First-principles data

BaSrPd₂Zn₂ (space group P3̄m1)
functional: DFT-PBEsol
calculated E_gap: 0.00 eV

Gd₂MnFe₂ (space group Immm), 7.5 GPa
functional: DFT-PBEsol
calculated E_gap: 0.00 eV

magnesium metasilicate post-perovskite
functional: DFT (LDA)
calculated E_gap: 5.16 eV
observed: MgSiO3 (enstatite, Pbca): band gap 8.8 eV (300 K, normal-incidence specular reflectance)

MgCdSnS₃ (space group P3m1)
functional: hybrid DFT (HSE06)
calculated E_gap: 1.24 eV

Sr₂IrCd (space group Cm), +2.25% (001) biaxial strain
functional: hybrid DFT (HSE06)
calculated E_gap: 0.00 eV

BaCuSb (space group P6̄m2)
functional: hybrid DFT (HSE06)
calculated E_gap: 0.34 eV

Cd₅MgS₄Se₂ (space group Pmm2)
functional: DFT (r2SCAN)
calculated E_gap: 1.62 eV

Cu₉Sn₂Rh (space group Immm)
functional: DFT-PBEsol
calculated E_gap: 0.00 eV

ZrAuLi2 (space group Pmm2)
functional: MS2
calculated E_gap: 0.00 eV

BaSrCaS₃ (space group C2/m)
functional: HISS
calculated E_gap: 3.64 eV

BeHF (space group I2₁2₁2₁)
functional: r2SCANh
calculated E_gap: 7.73 eV

IrPSe (space group Pmn21), on the lattice of IrPTe
functional: HSEsol
calculated E_gap: 1.13 eV

ordered Li₂S₀.₅Se₀.₅ (space group R3̄m)
functional: DFT (r2SCAN)
calculated E_gap: 3.47 eV

Pt10InSn (space group C2/m)
functional: optB88-vdW
calculated E_gap: 0.00 eV

LuHBr (space group R3̄m)
functional: BEEF-vdW
calculated E_gap: 0.00 eV

BaMoSe₄ (space group I4₁/a)
functional: hybrid DFT (HSE06)
calculated E_gap: 1.19 eV

Ti₄MoNi (space group P4/mmm)
functional: vdW-DF3-opt2
calculated E_gap: 0.00 eV

CsLiTiF₆ (space group P312)
functional: hybrid DFT (HSE06)
calculated E_gap: 7.03 eV

4H-tin disulfide (space group P6₃mc)
functional: r2SCAN+rVV10
calculated E_gap: 1.57 eV
observed: band gap 2.22 eV (4-layer polytype, optical absorption)

orthorhombic lanthanum yttrium oxide
functional: DD-r2SCANH
calculated E_gap: 7.30 eV

MgTiIrGa (space group F4̄3m), -1% axial strain in the [111] direction
functional: DD-r2SCANH
calculated E_gap: 1.46 eV

Ba₂Sb₂O₇ (space group Imma), lattice parameters set to Sr₂Sb₂O₇ values
functional: DFT (r2SCAN)
calculated E_gap: 2.39 eV

SiSSe (space group Cmmm), 2 GPa
functional: r2SCANh
calculated E_gap: 2.96 eV

SrMgAl₄ (space group P6/mmm), +2% [112̄0] uniaxial strain, lateral dimensions fixed
functional: HISS
calculated E_gap: 0.00 eV

SnGe₂SiO₈ (space group P4̄)
functional: AM05
calculated E_gap: 3.38 eV

Rb₂MnGeS₄ (space group I4̄2m)
functional: DFT (r2SCAN)
calculated E_gap: 2.15 eV

Ti₃WN₂ (space group Imm2)
functional: hybrid DFT (HSE06)
calculated E_gap: 0.00 eV

VAgGa2 (space group P4/mmm)
functional: HISS+SOC
calculated E_gap: 0.00 eV

MgSiPBi (space group I2₁2₁2₁)
functional: evGW@r2SCAN
calculated E_gap: 0.96 eV

SrCu3Ag2 (space group Imm2)
functional: hybrid DFT (HSE06)
calculated E_gap: 0.00 eV

CdSnGe₂P₄ (space group I4̄), lattice parameters set to CdZnGe₂P₄ values
functional: HLE17
calculated E_gap: 0.00 eV

Ta₂CB (space group P3̄m1), lattice parameters set to Ta₂CN values
functional: hybrid DFT (HSE06)
calculated E_gap: 0.00 eV